| Compound | Space group | Case | Method | Remark | Top optical phonon [cm-1] | experimental value |
|---|---|---|---|---|---|---|
| Bi2Te2Se | - | 2D sheet, +1% biaxial strain in its plane | PBEsol | without LO-TO splitting | 156 | - |
| h-BN | P63/mmc | -0.8% uniaxial strain along [1-100] | GFN1-xTB (tight binding) | without LO-TO splitting | 1278 | unstrained BN (hexagonal, AA' stacking, P63/mmc): highest zone-centre phonon = 1366 cm⁻¹ (Raman spectroscopy) |
| MoSSe | P63mc | +2.4% biaxial strain in the (0001) plane, other dimensions held | GFN1-xTB (tight binding) | doubtful: it relaxed to a cell whose proportions differ from the given one's by over 8%; without LO-TO splitting | 354 | MoSSe (P3m1): highest zone-centre phonon = 442 cm⁻¹ (film, 1 layer, 10 K, Raman) |
| Ag5PdSn2 | Pm | - | PET-OMat-S (machine-learned potential) | without LO-TO splitting | 154 | - |
| rock-salt HfC | Fm-3m | - | r2SCAN | without LO-TO splitting | 421 | - |
| natrite (Na2CO3) | - | +3% biaxial strain in the (010) plane, other dimensions held | PBE | without LO-TO splitting | 1388 | Na2CO3 (C2/m): highest zone-centre phonon = 1425 cm⁻¹ (film, 80 K, infrared absorption) |
| CaN2 | I4/mmm | - | PET-OMAD-S (machine-learned potential) | without LO-TO splitting | 1563 | - |
| L10 PdZn | - | +2% uniaxial strain along [100] | PW91 | without LO-TO splitting | 178 | - |
| PbSi3C2Ge2 | P3m1 | - | MACE-MPA-0 (machine-learned potential) | without LO-TO splitting | 738 | - |
| rock-salt TiN | Fm-3m | +3% biaxial strain in the (001) plane | GFN1-xTB (tight binding) | without LO-TO splitting | 344 | - |
| Nb5MoC3As3 | P3m1 | - | PET-MAD-S 1.6 (machine-learned potential) | without LO-TO splitting | 628 | - |
| Ruddlesden–Popper Ba3Sn2O7 | - | - | PBE | without LO-TO splitting | 616 | - |